First-principles data

* L12 TaCo3, Sb on the Ta site (Sb_Ta), 1 in 8: r²SCAN a-axis lattice constant 3.606 Å, average nearest-neighbor distance at the 12-coordinate dopant site 2.572 Å, relative change in volume per atom 0.498 %
* Ag4CuIn (space group P4/mmm): r²SCAN a-axis lattice constant 3.010 Å, unit-cell edge length c 11.40 Å, density 9.801 g/cm^3, mean distance to the closest neighbouring atom 2.797 Å, minimum interatomic distance 2.660 Å
* Sr2ZnO3 (space group Immm), N on the O site (N_O) (next to 1 Zn), 1 in 15: HSE a-axis lattice constant 3.497 Å, b-axis lattice constant 4.000 Å, unit-cell edge length c 12.96 Å, average distance from the dopant site to its nearest neighbor 1.931 Å, relative change in volume per atom 1.134 %
* La3Co2Si2N3 (space group I4/mmm): r²SCAN a-axis lattice constant 3.809 Å, unit-cell edge length c 21.79 Å, density 6.650 g/cm^3, mean distance to the closest neighbouring atom 2.199 Å, minimum interatomic distance 1.772 Å
* GdCdGa (space group P31m): GGA-PBEsol a-axis lattice constant 7.199 Å, unit-cell edge length c 4.360 Å
* Mg2TiGa (space group P4/mmm): r²SCAN a-axis lattice constant 4.054 Å, unit-cell edge length c 4.328 Å
* CuNb2Se6, Sb on the Se site (Sb_Se) (site 2 of 3) in a sheet, 1 in 18: r²SCAN a-axis lattice constant 3.427 Å, b-axis lattice constant 18.69 Å, separation of the outermost nuclei along the surface normal 4.175 Å, average nearest-neighbor distance at the 3-coordinate dopant site 2.766 Å, relative variation of the area per atom 0.218 %
* ordered LaPd2Ga0.5Al1.5 (space group C222), Zr on the La site (Zr_La), 1 in 6: r²SCAN a-axis lattice constant 6.068 Å, b-axis lattice constant 6.308 Å, unit-cell edge length c 10.05 Å, average nearest-neighbor distance at the 18-coordinate dopant site 3.328 Å, relative change in volume per atom -2.288 %
* MgBe2Se3 (space group Cc), S on the Se site (S_Se) (next to 3 Be and 1 Mg), 2.78% S: HSE (remark: doubtful: the cell may not be fully relaxed) a-axis lattice constant 6.594 Å, b-axis lattice constant 11.55 Å, unit-cell edge length c 6.540 Å, relative change in volume per atom -0.641 %
* Au2GeO3 (space group Cc): r²SCAN (remark: doubtful: two programs disagree under PBEsol) a-axis lattice constant 6.797 Å, b-axis lattice constant 11.09 Å, unit-cell edge length c 5.336 Å, mean distance to the closest neighbouring atom 1.841 Å, average distance from Ge to its 4 nearest neighbors 1.771 Å
* Ca8Rh (space group Fm-3m): r²SCAN a-axis lattice constant 11.21 Å, density 1.997 g/cm^3, mean distance to the closest neighbouring atom 3.021 Å, minimum interatomic distance 2.752 Å
* TiNbWAl5 (space group P4/mmm): r²SCAN a-axis lattice constant 3.919 Å, unit-cell edge length c 8.226 Å
* CoFe (space group R-3m): GGA-PBEsol a-axis lattice constant 3.957 Å, unit-cell edge length c 4.844 Å, density 8.705 g/cm^3, mean distance to the closest neighbouring atom 2.422 Å, average distance from Co to its 8 nearest neighbors 2.423 Å; vs experiment: CoFe (phase not stated): density 8.3 g/cm³ (Permendur, nominal 50% Co)
* ZrI2, Br substituting for I (site 1 of 2) in a sheet, 1 in 24: HSE a-axis lattice constant 3.724 Å, b-axis lattice constant 6.865 Å, separation of the outermost nuclei along the surface normal 4.425 Å, average nearest-neighbor distance at the 3-coordinate dopant site 2.746 Å, relative variation of the area per atom -0.470 %
* C40 tantalum disilicide (space group P6422), Li on the Si site (Li_Si), 16.7% Li: r²SCAN a-axis lattice constant 4.778 Å, unit-cell edge length c 6.651 Å, average nearest-neighbor distance at the 14-coordinate dopant site 2.863 Å, relative change in volume per atom 1.608 %
* A15 Nb3Ge (space group Pm-3n): GGA-PBEsol a-axis lattice constant 5.105 Å; vs experiment: a = 5.179 Å (A15, nominal composition, annealed at 1350 C, sample contains Nb5Ge3, X-ray diffraction)
* Ba5Al5Sn (space group P-6m2), Cd substituting for Sn, 1 in 4: r²SCAN a-axis lattice constant 6.069 Å, unit-cell edge length c 11.28 Å, average nearest-neighbor distance at the 5-coordinate dopant site 3.609 Å, relative change in volume per atom 0.452 %
* Zr2Ti3CrN6 (space group C2/m): GGA-PBEsol a-axis lattice constant 15.73 Å, b-axis lattice constant 3.066 Å, unit-cell edge length c 5.248 Å
* NbW3Se4Te4 (space group P3m1): r2SCAN+rVV10 a-axis lattice constant 3.457 Å, unit-cell edge length c 27.12 Å
* corundum-type indium sulfide: r²SCAN a-axis lattice constant 6.600 Å, unit-cell edge length c 17.74 Å; vs experiment: a = 6.561, c = 17.57 Å (diffraction)
* Ca2LaCu4Si4 (space group C2/m): r²SCAN a-axis lattice constant 5.898 Å, b-axis lattice constant 23.44 Å, unit-cell edge length c 4.132 Å
* Ag2CuAl (space group P4mm), Zn substituting for Al, 1 in 8: r²SCAN a-axis lattice constant 2.968 Å, unit-cell edge length c 6.857 Å, average nearest-neighbor distance at the 13-coordinate dopant site 2.764 Å, relative change in volume per atom -0.119 %
* RhSi2 (space group C2/m): GGA-PBEsol a-axis lattice constant 5.571 Å, b-axis lattice constant 11.07 Å, unit-cell edge length c 5.571 Å
* LaCoNi (space group P-6m2), Zn on the Co site (Zn_Co), 1 in 8: r²SCAN a-axis lattice constant 4.039 Å, unit-cell edge length c 4.197 Å, average nearest-neighbor distance at the 3-coordinate dopant site 2.408 Å, relative change in volume per atom 5.742 %